Q: What does r2SCAN give for the (001) ScBa2O4 surface (I4/mmm, no. 139)?
A: The γ_surf is 0.5 J/m².

Q: What does r2SCAN give for MnZr5 (Cmmm, no. 65)?
A: The first-step gravimetric H2 capacity is 0.89 %.

Q: What does r²SCAN+rVV10 give for BrOF8As (Pna2_1, no. 33)?
A: The theoretical density is 3.51 g/cm3, the E_hull (compound itself excluded from the hull) is 10 meV/atom and the crystal binding energy relative to isolated atoms is 2.92 eV atom⁻¹.

Task: estimate the r²SCAN+rVV10 result for the (130) InZnAgTe3 surface (C222_1, no. 20).
Answer: ionization potential 5.3 eV

Task: estimate the r2SCAN result for the (110) HgTl2SiSe4 surface (I-42m, no. 121).
Answer: γ_surf 0.1 J/m²

Task: estimate the r2SCAN result for the (110) AlCo2 surface (P4/mmm, no. 123).
Answer: E_vac − EF 4.8 eV

Q: What does r²SCAN+DMFT at 600 K with a fixed double counting, paramagnetic give for Ti2ZrO (Cmmm, no. 65)?
A: The paramagnetic DMFT band gap is 0.0 eV, the DMFT mass enhancement 1/Z is 1.11, the DMFT Sommerfeld coefficient per mole of formula units is 6.6 mJ/(mol K²), the instantaneous local moment (DFT+DMFT) is 1.56 μB and the long-time local moment from DMFT is 0.09 μB.

Task: estimate the r²SCANh result for Zn2Mo3N (P4_132, no. 213).
Answer: magnetic moment per atom 0.0 μB/atom

Q: What does r²SCAN+rVV10 give for NaC2H3N4·2H2O (P-1, no. 2)?
A: The volume is 9 Å³/atom.

Q: What does r2SCAN give for Ba3SrSn2O6 (P-3m1)?
A: The calculated bandgap is 2.3 eV.

Task: estimate the r2SCAN result for Al4Co2Mn (I4/mmm, no. 139).
Answer: volume 13 Å³/atom

Task: estimate the revTPSS result for PbIn2Y (P4/mmm, no. 123).
Answer: theoretical density 8.67 g/cm3 and DOS at the Fermi level 0.43 per eV per atom

Task: estimate the r2SCAN result for L12 AlTi3 (Pm-3m, no. 221) (remark: the crystal is unstable).
Answer: negative of the reaction energy for H2 uptake 1.91 eV per molecule

Q: What does r²SCAN+U give for MoP2O7 (C2)?
A: The magnetic moment per atom is 0.0 μB/atom.

Task: estimate the r2SCAN result for Ni5ScP2 (Immm, no. 71).
Answer: elastic shear modulus 82 GPa and Young's modulus E 214 GPa

Task: estimate the r2SCAN result for Ni3In7 (Im-3m).
Answer: heat of formation -0.2 eV atom⁻¹
When Ni3In7 (Im-3m) is measured, the formation enthalpy is -176.9 kJ/mol (298.15 K, experimental value quoted from Schmid).

Q: What does r2SCAN give for Ir3Fe (Pm-3m, no. 221)?
A: The elastic shear modulus is 162 GPa and the Young's modulus E is 414 GPa.

Task: estimate the r2SCAN result for the (13-3) GaMgAgTe3 surface (Cc, no. 9).
Answer: γ_surf 0.3 J/m²

Q: What does r²SCAN+U give for mullite-type Al2Fe2Bi2O9?
A: The bulk modulus B0 is 108 GPa.

Task: estimate the HSE06 result for WMgSrBaO6 (F-43m, no. 216).
Answer: calculated lowest direct bandgap 4.40 eV

Task: estimate the r2SCAN result for the (130) Nb3N2 surface (Immm, no. 71).
Answer: E_vac − EF 3.1 eV

Q: What does r²SCAN+DMFT at 600 K with J = 1 eV and a fixed double counting, paramagnetic give for MnHf3N (Cmcm, no. 63) (j: 1.0, double counting: fixed, kelvin: 600)?
A: The paramagnetic DMFT band gap is 0.0 eV and the maximum instantaneous local moment along a single axis (DMFT) is 3.03 μB.

Task: estimate the r²SCAN+U result for Sr2VO(PO4)2 (Cc).
Answer: bulk modulus B0 106 GPa

Q: What does r2SCAN give for VLaGe3 (P6_3/mmc, no. 194)?
A: The magnetic moment per atom is 0.0 μB/atom.

Task: estimate the r²SCAN+rVV10 result for SnRb2Te5 (I4/mcm, no. 140).
Answer: bulk modulus B0 20 GPa

Q: What does r2SCAN give for zinc-blende GaP (F-43m)?
A: The magnetic moment per atom is 0.0 μB/atom.

Q: What does r2SCAN give for the (0001) AlSrIO6 surface (P312, no. 149)?
A: The ionization potential is 4.3 eV.

Task: estimate the r²SCAN+rVV10 result for LiHC2O2 (P-1, no. 2).
Answer: volume 9 Å³/atom
Measurements on LiHC2O2 (P-1) find a volume of 9.79 Å³/atom (120 K, diffraction).

Q: What does r2SCAN give for CoFeSi2 (P2_1, no. 4)?
A: The elastic shear modulus is 145 GPa and the Young's modulus E is 361 GPa.

Task: estimate the r²SCAN+U result for ScV2O4 (I41/amd).
Answer: heat of formation -2.9 eV atom⁻¹

Task: estimate the r2SCAN result for VFeCo4Ga2 (P4/mmm).
Answer: bulk modulus B0 194 GPa

Q: What does r2SCAN give for AlPt3Ni12 (P4/mmm, no. 123)?
A: The magnetic moment per atom is 0.6 μB/atom.